compound & symmetry & functional & remark & result & measured \\
\hline
diamond-cubic Ge & Fd-3m & PET-OMAD-S (machine-learned potential) & - & Vickers hardness (empirical estimate) 5.956 GPa; longitudinal speed of sound in a polycrystal 4.681 km/s; transverse speed of sound in a polycrystal 2.731 km/s; elastic Debye temperature 318.0 K & Knoop hardness = 800 kgf/mm² (diamond, 298 K), longitudinal speed of sound = 5400 m/s, transverse speed of sound = 3.1 km/s (293 K), Debye temperature = 374 K \\
Ga4SbAs3 & P-43m & PET-OMat-S (machine-learned potential) & - & Vickers hardness (empirical estimate) 5.306 GPa; longitudinal speed of sound in a polycrystal 4.441 km/s; transverse speed of sound in a polycrystal 2.620 km/s; elastic Debye temperature 294.2 K & - \\
diamond cubic Si & Fd-3m & CHGNet 0.3.0 (machine-learned potential) & - & Vickers hardness (empirical estimate) 6.342 GPa; longitudinal speed of sound in a polycrystal 7.418 km/s; transverse speed of sound in a polycrystal 4.282 km/s; elastic Debye temperature 518.3 K & microindentation hardness = 1100 kgf/mm² (293 K, as cast), longitudinal speed of sound = 9101 m/s, transverse speed of sound = 5.4 km/s, Debye temperature = 645 K (cubic, single crystal) \\
cubic InN & - & DFT (r2SCAN) & - & Vickers hardness (empirical estimate) 8.344 GPa; longitudinal speed of sound in a polycrystal 5.580 km/s; transverse speed of sound in a polycrystal 2.845 km/s; elastic Debye temperature 379.3 K & InN (P63mc): Debye temperature = 660 K (298 K); InN (wurtzite, P63mc): Knoop hardness = 1140 kgf/mm² \\
zinc-blende InAs & F$\bar{4}$3m & PET-OMat-S (machine-learned potential) & - & Vickers hardness (empirical estimate) 3.946 GPa; longitudinal speed of sound in a polycrystal 3.974 km/s; transverse speed of sound in a polycrystal 2.219 km/s; elastic Debye temperature 237.5 K & Knoop hardness = 380 kgf/mm² (25 g load, orientation-dependent), longitudinal speed of sound = 4.35 km/s, transverse speed of sound = 2.35 km/s, Debye temperature = 248 K \\
Ga$_{4}$P$_{3}$N & P$\bar{4}$3m & SevenNet-l3i5 (machine-learned potential) & - & Vickers hardness (empirical estimate) 4.778 GPa; longitudinal speed of sound in a polycrystal 5.381 km/s; transverse speed of sound in a polycrystal 2.677 km/s; elastic Debye temperature 340.4 K & - \\
zinc-blende AlP & F$\bar{4}$3m & GFN1-xTB (tight binding) & - & Vickers hardness (empirical estimate) 5.709 GPa; longitudinal speed of sound in a polycrystal 7.300 km/s; transverse speed of sound in a polycrystal 4.110 km/s; elastic Debye temperature 489.6 K & microindentation hardness = 5.5 GPa, Debye temperature = 687 K (300 K) \\
InB$_{3}$N$_{4}$ & P$\bar{4}$3m & GFN1-xTB (tight binding) & - & Vickers hardness (empirical estimate) 18.68 GPa; longitudinal speed of sound in a polycrystal 8.972 km/s; transverse speed of sound in a polycrystal 4.904 km/s; elastic Debye temperature 807.3 K & - \\
zinc-blende GaSb & F-43m & SevenNet-l3i5 (machine-learned potential) & - & Vickers hardness (empirical estimate) 2.564 GPa; longitudinal speed of sound in a polycrystal 2.950 km/s; transverse speed of sound in a polycrystal 1.770 km/s; elastic Debye temperature 189.0 K & microindentation hardness = 4.48 GPa, longitudinal speed of sound = 4.3 km/s, transverse speed of sound = 2.52 km/s, Debye temperature = 265 K (bulk value) \\
Ge5SiN8 & F-43m & PET-OMat-S (machine-learned potential) & - & Vickers hardness (empirical estimate) 25.94 GPa; longitudinal speed of sound in a polycrystal 8.644 km/s; transverse speed of sound in a polycrystal 5.343 km/s; elastic Debye temperature 816.5 K & - \\
InB3As4 & P-43m & PET-MAD-S 1.6 (machine-learned potential) & - & Vickers hardness (empirical estimate) 9.865 GPa; longitudinal speed of sound in a polycrystal 5.891 km/s; transverse speed of sound in a polycrystal 3.470 km/s; elastic Debye temperature 444.4 K & - \\
ordered Sn$_{0.875}$Si$_{0.125}$ & P$\bar{4}$3m & PET-MAD-S 1.6 (machine-learned potential) & - & Vickers hardness (empirical estimate) 3.036 GPa; longitudinal speed of sound in a polycrystal 3.596 km/s; transverse speed of sound in a polycrystal 1.938 km/s; elastic Debye temperature 200.2 K & - \\
In4As3P & P-43m & MACE-MPA-0 (machine-learned potential) & - & Vickers hardness (empirical estimate) 3.401 GPa; longitudinal speed of sound in a polycrystal 4.109 km/s; transverse speed of sound in a polycrystal 2.093 km/s; elastic Debye temperature 227.6 K & - \\
Sn$_{3}$N$_{4}$ & I$\bar{4}$3d & PET-OMAD-S+D3(BJ) (machine-learned potential) & - & Vickers hardness (empirical estimate) 3.850 GPa & Sn3N4 (Fd-3m): Vickers hardness = 11 GPa (load 1 N) \\
zinc-blende InP & - & GFN1-xTB (tight binding) & - & Vickers hardness (empirical estimate) 3.923 GPa; longitudinal speed of sound in a polycrystal 4.753 km/s; transverse speed of sound in a polycrystal 2.392 km/s; elastic Debye temperature 267.3 K & Knoop hardness = 535 kgf/mm², or 5.25 GPa (sphalerite, H15 load), longitudinal speed of sound = 5.13 km/s (zincblende, 300 K), transverse speed of sound = 3.103 km/s (zincblende, 300 K, one of two shear modes), Debye temperature = 420 K (zincblende, 273 K, calorimetric) \\
CSi$_{5}$N$_{8}$ & F$\bar{4}$3m & PET-OMAD-S (machine-learned potential) & - & Vickers hardness (empirical estimate) 27.05 GPa; longitudinal speed of sound in a polycrystal 11.68 km/s; transverse speed of sound in a polycrystal 6.652 km/s; elastic Debye temperature 1112 K & - \\
luzonite-type In$_{0.25}$Ga$_{0.75}$As & - & DFT (PBE) & doubtful & Vickers hardness (empirical estimate) 3.753 GPa; longitudinal speed of sound in a polycrystal 4.235 km/s; transverse speed of sound in a polycrystal 2.205 km/s; elastic Debye temperature 250.2 K & - \\
B$_{4}$PN$_{3}$ & P$\bar{4}$3m & PET-MAD-S 1.6 (machine-learned potential) & - & Vickers hardness (empirical estimate) 39.05 GPa; longitudinal speed of sound in a polycrystal 13.77 km/s; transverse speed of sound in a polycrystal 8.925 km/s; elastic Debye temperature 1494 K & - \\
Ge$_{3}$C$_{5}$ & P$\bar{4}$3m & GFN1-xTB (tight binding) & - & Vickers hardness (empirical estimate) 21.50 GPa; longitudinal speed of sound in a polycrystal 8.525 km/s; transverse speed of sound in a polycrystal 5.056 km/s; elastic Debye temperature 764.8 K & - \\
γ-Ge$_{3}$N$_{4}$ & - & PET-OMat-S (machine-learned potential) & - & Vickers hardness (empirical estimate) 24.03 GPa; longitudinal speed of sound in a polycrystal 8.152 km/s; transverse speed of sound in a polycrystal 5.007 km/s; elastic Debye temperature 757.7 K & Vickers hardness = 28 GPa (γ, spinel) \\